According to r2SCAN meta-GGA, tetragonal ordered Ga₀.₂₅Al₀.₇₅Sb in P4̄m2 has a V/N of 29 A^3/atom. According to r²SCAN+rVV10, hexagonal SrNi₂Al₃ in P6/mmm has a V/N of 17 A^3/atom. At the r²SCAN+rVV10 level, CuPt7Ge2 in Cm shows a V/N of 16 A^3/atom. At the DFT (PBEsol) level, tetragonal Al₅P₂AsN₂ in I4̄m2 (under an applied pressure of 6 GPa) shows a V/N of 15 A^3/atom. According to HSE06+D3(BJ), rhombohedral Na₂PtI₆ in R3̄ (ε_[112̄0] = -3%, uniaxial) has a V/N of 32 A^3/atom. At the HSE06 hybrid DFT level, monoclinic ordered LaP₀.₂₅As₀.₂₅Sb₀.₅ in P2/m shows a V/N of 32 A^3/atom. According to HSE06 hybrid DFT, cubic NbTa₂ in Fd3̄m has a V/N of 19 A^3/atom. According to r²SCAN+rVV10, monoclinic ordered WTiTe₂.₅Se₁.₅ in Pm has a V/N of 25 A^3/atom. At the r2SCAN meta-GGA level, TiIr7 in Fm-3m (+2% biaxial strain in the (001) plane) shows a V/N of 15 A^3/atom. At the HSE06 hybrid DFT level, tetragonal MgTi₂CSn in P4/mmm shows a V/N of 15 A^3/atom. At the HSE06 hybrid DFT level, tetragonal Mo₂IrSi₃ in P4/mmm (under biaxial strain of +2% in the (110) plane) shows a V/N of 14 A^3/atom. At the PET-MAD-S 1.6 (machine-learned potential) level, GaSb in Pa-3 shows a V/N of 27 A^3/atom. According to DFT-LDA, cubic TaIr₂In in Fm3̄m has a V/N of 16 A^3/atom. According to PET-OMAD-S (machine-learned potential), hexagonal ZnS in P6₃mc (ε_[11̄00] = -0.5%, uniaxial) has a V/N of 19 A^3/atom. As measured, unstrained ZnS (16-layer polytype, P63mc) has a volume of 19.78 Å³/atom (diffraction). At the HSE06 hybrid DFT level, Heusler ZrNi₂In shows a V/N of 15 A^3/atom. According to HSE12s, HfZrGe2As2 in P4mm has a V/N of 19 A^3/atom. At the AM05 level, tetragonal HfS in I4₁md (under biaxial strain of -3% in the (001) plane) shows a V/N of 16 A^3/atom. At the rVV10 level, hexagonal W₂TiMoTe₈ in P6̄m2 (ε_[112̄0] = +1.5%, uniaxial) shows a V/N of 27 A^3/atom. At the r2SCAN meta-GGA level, La3Zn2Ge in Cmmm shows a V/N of 27 A^3/atom. At the DFT (PBEsol) level, monoclinic MgV₂Te₄ in C2/m shows a V/N of 25 A^3/atom. According to GFN1-xTB (tight binding), orthorhombic ordered Si₀.₅Sn₀.₅ in Pmma (under biaxial strain of +1.2% in the (001) plane) has a V/N of 27 A^3/atom. According to SevenNet-0 (machine-learned potential), CaGeF6 in Fm-3m has a V/N of 17 A^3/atom. According to r2SCAN meta-GGA, rhombohedral Ga₄BP₄Sb in R3m (under an applied pressure of 12 GPa) has a V/N of 18 A^3/atom. According to SG4, rutile WO₂ has a V/N of 11 A^3/atom. In experiments on WO2 (P21/c), the volume is 11.09 Å³/atom (diffraction).